Crystal & Symmetry & Case & Method & Mean atomic volume [Å³/atom] & measured \\
\hline
tetragonal TaVO5 & #107 & - & r2SCAN & 17 & TaVO5 (Pnma): volume = 16.19 Å³/atom (diffraction) \\
rhombohedral Sc2InAlO6 & #146 & under an applied pressure of 2 GPa & WC & 11 & - \\
tetragonal PdNi3 & #123 & uniaxial [110] strain of -3.6% & MEAM (force field) & 12 & - \\
CsCuCl3 & Pm-3m & - & PBE+D3 & 25 & CsCuCl3 (P6122): volume = 26.94 Å³/atom (diffraction) \\
MoPt & P-6m2 & - & r2SCAN & 15 & - \\
Cu2Se & Pn-3m & at 3 GPa & PBEsol & 22 & Cu2Se (F-43m) at ambient pressure: volume = 16.60 Å³/atom (diffraction) \\
monoclinic ordered Hf0.5Zr0.5O2 & #7 & under an applied pressure of 10 GPa & PET-OMat-S (machine-learned potential) & 11 & - \\
orthorhombic LiGaNb2O6 & #25 & under an applied pressure of 8 GPa & PET-OMat-S (machine-learned potential) & 12 & - \\
tetragonal Ag2Li4BiSb & #129 & uniaxial [100] strain of +0.5% & PET-OMat-S (machine-learned potential) & 19 & - \\
hexagonal Mn3Sn & #194 & +1% (0001) biaxial strain & PBEsol & 13 & - \\
Cu5CdO6 & Cm & - & MACE-MPA-0 (machine-learned potential) & 12 & - \\
trigonal dititanium carbide & #166 & -0.5% (10-10) biaxial strain & PBE & 13 & - \\